compound, space group, case, experiment, functional, remark, volume [Å³ per atom]
Ti10Mn8FeMo, "I4/mmm, #139", -, -, r2SCAN, "doubtful: the cells may be in different spin or electronic states, so their differences needn't come from the stated change", 13.2
HfTi7O16, "P1, #1", -1% strain applied along the [001] axis, -, PBEsol, -, 10.9
ScGe2BiTe5, "P3m1, #156", biaxially strained by -2% in the (0001) plane, -, rev-vdW-DF2, -, 29.0
IrCo4Rh2, R3m, -, -, MACE-MPA-0 (machine-learned potential), -, 12.7
Ag5Se2Cl, "C2/m, #12", biaxially strained by +1.6% in the (001) plane, -, HSE06, -, 22.9
Li2Si3O7, "Pbcm, #57", +0.8% strain applied along the [100] axis, "unstrained Li2Si3O7 (Pbcm): volume 11.95 Å³/atom (298 K, diffraction)", HSE06, -, 12.1
MoMnAs, "P-43m, #215", -, -, r2SCAN+rVV10, -, 15.2
N, "R-3c, #167", external pressure of 0.5 GPa, -, r2SCAN+D3(BJ), "doubtful: the pseudopotential, basis or grid may have caused an error", 17.7
Ag9Cu, "P4/m, #83", -, -, EAM (force field), -, 16.7
KMg4Sb3, "R-3m, #166", -, -, MACE-MPA-0 (machine-learned potential), -, 31.0
MgGeSe3, "Pnma, #62", -, -, SG4, -, 21.1
YGe3, "Cmcm, #63", biaxially strained by +1% in the (100) plane, -, r2SCAN, -, 20.9
TiTa3, "Fm-3m, #225", -, -, sX-LDA, -, 16.9
GeI3, "R-3, #148", biaxially strained by -1.5% in the (10-10) plane, -, rev-vdW-DF2, -, 41.4
AgGa6Sn, "P4/mmm, #123", -, -, r2SCAN, -, 19.0
Ru2CoPt4Cu, "P4/mmm, #123", biaxially strained by -1.5% in the (001) plane, -, r2SCAN, doubtful, 14.0